Computed values

Within DFT-PBE, orthorhombic K2AgVTe4 in Fddd (remark: without LO-TO splitting) is found to have a top zone-centre optical mode of 291 cm-1.

cubic rubidium tin bromide (RbSnBr3) in Pm-3m (+1% biaxial strain in the (111) plane, other dimensions held) was studied in DFT-PBE (remark: without LO-TO splitting), where its top zone-centre optical mode equals 42 cm-1.

Within DFT-PBEsol, hexagonal ordered Ta0.5Nb0.5C in P-6m2 (remark: without LO-TO splitting) is found to have a top zone-centre optical mode of 695 cm-1.

K3AgCr2O8 in P-3m1 was studied in PET-OMat-S+D3(BJ) (machine-learned potential) (remark: without LO-TO splitting), where its top zone-centre optical mode equals 953 cm-1.

orthorhombic KInH2O2 in Amm2 was studied in SevenNet-l3i5 (machine-learned potential) (remark: without LO-TO splitting), where its top zone-centre optical mode equals 3699 cm-1.

Within DFT-r2SCAN, a two-dimensional (2D) nanosheet of Hf2ZrS2Se4 (+0.75% uniaxial strain in its plane, at right angles to a shortest lattice vector) (remark: without LO-TO splitting) is found to have a top zone-centre optical mode of 302 cm-1.

tetragonal palladium(II) fluoride (PdF2) in P42/mnm (on the lattice of NiF2) was studied in DFT-PBEsol (remark: without LO-TO splitting), where its top zone-centre optical mode equals 669 cm-1.

ZrNbN2 in P4/mmm (-2% uniaxial strain along [110]) was studied in DFT-PBE (remark: without LO-TO splitting), where its top zone-centre optical mode equals 562 cm-1.

Experiment gives unstrained SrCO3 (Pnma) a highest zone-centre phonon of 1546 cm⁻¹ (298 K, Raman spectroscopy). Within DFT-PBEsol, rhombohedral strontium carbonate (SrCO3) in R-3c (on the lattice of CaCO3) (remark: without LO-TO splitting) is found to have a top zone-centre optical mode of 1517 cm-1.

Within r2SCAN+rVV10, rhombohedral Sb2Se2Te in R-3m (-1% biaxial strain in the (0001) plane) (remark: without LO-TO splitting) is found to have a top zone-centre optical mode of 201 cm-1.

trigonal GeSi2 in P-3m1 (-2.4% uniaxial strain along [1-100]) was studied in DFT-PBEsol (remark: without LO-TO splitting), where its top zone-centre optical mode equals 496 cm-1.

Within PET-OMat-S (machine-learned potential), trigonal SnSi5 in P3m1 (remark: without LO-TO splitting) is found to have a top zone-centre optical mode of 478 cm-1.

monoclinic Ti3PtSi4 in Pm was studied in MACE-MPA-0 (machine-learned potential) (remark: without LO-TO splitting), where its top zone-centre optical mode equals 357 cm-1.

Within PET-OMAD-S (machine-learned potential), trigonal TaSiC2 in P3m1 (remark: without LO-TO splitting) is found to have a top zone-centre optical mode of 746 cm-1.

half-Heusler HfPtGe in F-43m was studied in PW91 (remark: without LO-TO splitting), where its top zone-centre optical mode equals 176 cm-1.

Within PET-MAD-S 1.6 (machine-learned potential), rhombohedral Sn2CGe in R3m (remark: without LO-TO splitting) is found to have a top zone-centre optical mode of 559 cm-1.

HfGeO4 in P-421m was studied in DFT-PBEsol (remark: without LO-TO splitting), where its top zone-centre optical mode equals 812 cm-1.

rhombohedral GaBAs2 in R3m was studied in DFT (LDA) (remark: without LO-TO splitting), where its top zone-centre optical mode equals 651 cm-1.

Within DFT (LDA), trigonal ordered Zr0.5Ti0.5S2 in P-3m1 (+2.4% biaxial strain in the (0001) plane) (remark: without LO-TO splitting) is found to have a top zone-centre optical mode of 356 cm-1.

Within PET-OMat-S (machine-learned potential), orthorhombic CoPt3Ni2Cu6 in Pmm2 (remark: without LO-TO splitting) is found to have a top zone-centre optical mode of 255 cm-1.

CaPbHf2O6 in P4/mmm was studied in SevenNet-0 (machine-learned potential) (remark: without LO-TO splitting), where its top zone-centre optical mode equals 794 cm-1.

Within DFT-PBEsol, rhombohedral yttrium orthoaluminate (YAlO3) in R-3c (remark: without LO-TO splitting) is found to have a top zone-centre optical mode of 763 cm-1.

Within GFN1-xTB (tight binding), B4N3P in P-6m2 (remark: doubtful: it relaxed to a cell whose proportions differ from the given one's by over 8%; without LO-TO splitting) is found to have a top zone-centre optical mode of 1739 cm-1.

Within SevenNet-0 (machine-learned potential), NbSe2F in Amm2 (remark: without LO-TO splitting) is found to have a top zone-centre optical mode of 546 cm-1.

Within PET-MAD-S 1.6 (machine-learned potential), Ta3VO10 in Pm (+1.5% biaxial strain in the (100) plane) (remark: without LO-TO splitting) is found to have a top zone-centre optical mode of 941 cm-1.

orthorhombic TiW in Cmmm was studied in DFT-PBE (remark: without LO-TO splitting), where its top zone-centre optical mode equals 230 cm-1.

Within DFT-PBE, ScCuOSe in Pmm2 (on the lattice of ScCuOTe) (remark: without LO-TO splitting) is found to have a top zone-centre optical mode of 318 cm-1.

Within DFT-PBEsol, half-Heusler TaFeSb (-0.5% biaxial strain in the (001) plane) (remark: without LO-TO splitting) is found to have a top zone-centre optical mode of 282 cm-1.

Within PET-OMat-S (machine-learned potential), triclinic AgScSTe in P1 (remark: without LO-TO splitting) is found to have a top zone-centre optical mode of 343 cm-1.

Within PET-OMAD-S (machine-learned potential), monoclinic HfTa2Nb2C5 in Cm (remark: without LO-TO splitting) is found to have a top zone-centre optical mode of 658 cm-1.

When unstrained HgSe (F-43m) is measured, the highest zone-centre phonon is 133 cm⁻¹ (90 K, Raman scattering). zinc blende mercury selenide (+4.5% biaxial strain in the (001) plane, other dimensions held) was studied in DFT-PBE (remark: without LO-TO splitting), where its top zone-centre optical mode equals 91 cm-1.

Within DFT-PBEsol, trigonal ordered In0.25Ga0.25Al0.5Sb in P3m1 (remark: without LO-TO splitting) is found to have a top zone-centre optical mode of 315 cm-1.